{"compound": "Ta6W5Co", "space_group": "Immm", "method": "r²SCAN", "bulk modulus [GPa]": 252}
{"compound": "rhombohedral KLuO2", "space_group": "R-3m, no. 166", "system": "(11-20) face, film 5.0 angstroms in thickness", "method": "HSE06", "mean distance to the nearest neighbour [Å]": 2.306, "distance between the film's outermost nuclei [Å]": 3.856, "shortest distance between two atoms [Å]": 2.109}
{"compound": "orthorhombic germanium(II) sulfide", "system": "vanadium-for-germanium substitution, 1 of 16 replaced", "method": "r²SCAN+rVV10", "remark": "doubtful", "calculated widest gap near the Fermi level [eV]": 1.009, "experimental value": "undoped GeS (Pnma): band gap = 1.59 eV (single crystal, room-temperature absorption)"}
{"compound": "monoclinic diarsenic triselenide", "space_group": "P21/c, no. 14", "system": "Pb_As center (site 2 of 2), 1 of 16 replaced", "method": "HSE06+D3(BJ)", "calculated widest gap near the Fermi level [eV]": 1.598, "calculated gap between filled and empty levels [eV]": 0.000, "experimental value": "undoped As2Se3 (monoclinic, P21/c): optical gap = 2.0 eV (single crystal, 10 K, direct-transition fit to absorption edge)"}
{"compound": "Ag2CuPS4", "space_group": "I-4", "method": "r²SCAN", "volume [Å³ per atom]": 19.9}
{"compound": "hexagonal Cu6AuSn", "space_group": "P-6m2, no. 187", "method": "r²SCAN", "energy of formation [eV per atom]": 0.00}
{"compound": "monoclinic Au3InGaSb", "space_group": "P21/m, no. 11", "system": "(001) face, film 8.1 angstroms in thickness", "method": "MACE-MPA-0 (machine-learned potential)", "surface energy [J/m²]": 0.46}
{"compound": "YbHO2", "space_group": "P21/m", "method": "r²SCAN", "volume [Å³ per atom]": 10.2}
{"compound": "tetragonal BaRhPdSb2", "space_group": "P4/nmm, no. 129", "method": "PBEsol", "density of states within about 0.2 eV of the Fermi level [states/eV per atom]": 0.554}
{"compound": "tetragonal NiAu4Cu2", "space_group": "I4/mmm, no. 139", "system": "Cd_Au center, with 25% cadmium", "method": "SCAN+rVV10", "density of states within about 0.4 eV of the Fermi level [states/eV per atom]": 0.409}
{"compound": "monoclinic diindium trisulfide", "space_group": "Cm, no. 8", "method": "mTASK", "mean electron mass [electron masses]": 0.46}
{"compound": "tetragonal In3S4", "space_group": "I41/amd, no. 141", "system": "Cr_In center (6-fold site), 1 of 12 replaced", "method": "N12", "remark": "doubtful: it includes the strain energy of another functional's geometry", "substitution energy [eV]": -0.64}
{"compound": "cubic TlTaF6", "space_group": "Fm-3m, no. 225", "system": "Hf_Ta center, 1 of 4 replaced", "method": "TM", "remark": "doubtful: it includes the strain energy of another functional's geometry", "substitution energy [eV]": 0.25}
{"compound": "monoclinic AlB5N6", "space_group": "C2, no. 5", "system": "Ge_B center (site 2 of 3), 1 of 20 replaced", "method": "PBEsol", "remark": "doubtful: the cell isn't fully relaxed", "substitution energy [eV]": 5.66}
{"compound": "tetragonal Ni8Sb", "space_group": "I4/mmm, no. 139", "system": "(110) face, film 10.6 angstroms in thickness", "method": "r²SCAN", "density of states within about 0.2 eV of the Fermi level [states/eV per atom]": 1.209, "spin polarisation near the Fermi level [%]": -65.76, "largest spin moment on one atom [μB]": 0.546}
{"compound": "monoclinic La8Ag2Al", "space_group": "C2/m, no. 12", "system": "(110) face, film 9.8 angstroms in thickness", "method": "r²SCAN", "mean distance to the nearest neighbour [Å]": 3.096, "distance between the film's outermost nuclei [Å]": 9.409, "shortest distance between two atoms [Å]": 3.027}
{"compound": "hexagonal Hf3Pt2NiAl3", "space_group": "P-62m, no. 189", "method": "MACE-MPA-0 (machine-learned potential)", "volume [Å³ per atom]": 17.0}
{"compound": "monoclinic RbTiSe2", "space_group": "C2/c, no. 15", "method": "r²SCAN", "largest spin moment on one atom [μB]": 0.860}
{"compound": "fcc iridium", "space_group": "Fm-3m, no. 225", "system": "(311) face, film 13.9 angstroms in thickness", "method": "PET-MAD-S 1.6 (machine-learned potential)", "surface energy [J/m²]": 2.93}
{"compound": "Fe2B", "space_group": "I4/mcm", "system": "Pt substituting for Fe, 1 in 16", "method": "PBEsol", "density of states within about 0.4 eV of the Fermi level [states/eV per atom]": 0.811, "spin polarisation near the Fermi level [%]": -11.43, "net spin moment of the cell [μB]": 25.95, "largest spin moment on one atom [μB]": 1.908}
{"compound": "monoclinic CuAgZnZrSe4", "space_group": "C2, no. 5", "method": "LDA", "remark": "doubtful: it includes the strain energy of another functional's geometry", "energy of mixing from Cu2ZnZrSe4 and Ag2ZnZrSe4 in the Fmm2 structure [meV/atom]": -2.627}
{"compound": "AgCu", "space_group": "R-3m", "system": "Cd substituting for Ag (site 3 of 3), 6.67% Cd", "method": "HSE06", "density of states within about 0.4 eV of the Fermi level [states/eV per atom]": 0.222}
{"compound": "rhombohedral Mg4Cu2Zn", "space_group": "R-3m, no. 166", "system": "(0001) face, film 21.1 angstroms in thickness", "method": "r²SCAN+D3(BJ)-ATM", "work function [eV]": 3.26}
{"compound": "orthorhombic BaCaGe", "space_group": "Pnma, no. 62", "system": "(100) face, film 12.7 angstroms in thickness", "method": "PET-MAD-S 1.6 (machine-learned potential)", "surface energy [J/m²]": 0.86}
{"compound": "monoclinic InAl3Sb4", "space_group": "Cm, no. 8", "method": "r²SCAN", "calculated band gap [eV]": 0.93}
{"compound": "rhombohedral InAl3BAs5", "space_group": "R3m, no. 160", "method": "HSE06", "calculated band gap [eV]": 0.28}
{"compound": "rhombohedral SrLa2RuO6", "space_group": "R-3, no. 148", "system": "V_O⁰ center, 30-atom cell, μi = μi(pure element)", "method": "HSE06", "defect formation energy [eV]": 4.26}
{"compound": "rhombohedral Zr3Ta3Ir2", "space_group": "R32, no. 155", "method": "PET-OMat-S (machine-learned potential)", "shear modulus (Hill average) [GPa]": 60.81, "Young's modulus (Hill average) [GPa]": 163.5, "highest zone-centre vibration of the computed cell [cm⁻¹]": 265.6, "energy of mixing from Zr3Ir and Ta3Ir in the Pm-3n structure [meV/atom]": 53.74, "Poisson's ratio (Hill average)": 0.344, "longitudinal speed of sound in a polycrystal [km/s]": 4.363}
{"compound": "rhombohedral Sr4Zn3HgO8", "space_group": "R-3m, no. 166", "method": "DD-RSH-CAM", "calculated band gap [eV]": 5.42}
{"compound": "tetragonal Al2SbP", "space_group": "P-4m2, no. 115", "method": "HSE06", "volume [Å³ per atom]": 24.6}
{"compound": "orthorhombic Zr4TaNb3N8", "space_group": "Amm2, no. 38", "system": "S_N center (next to 3 Nb, 1 Ta and 2 Zr), 1 of 16 replaced", "method": "r²SCAN", "density of states within about 0.4 eV of the Fermi level [states/eV per atom]": 0.389}
{"compound": "orthorhombic IrCo6Ni5", "space_group": "Immm, no. 71", "system": "(001) face, film 10.4 angstroms in thickness", "method": "PBEsol", "surface energy [J/m²]": 2.85}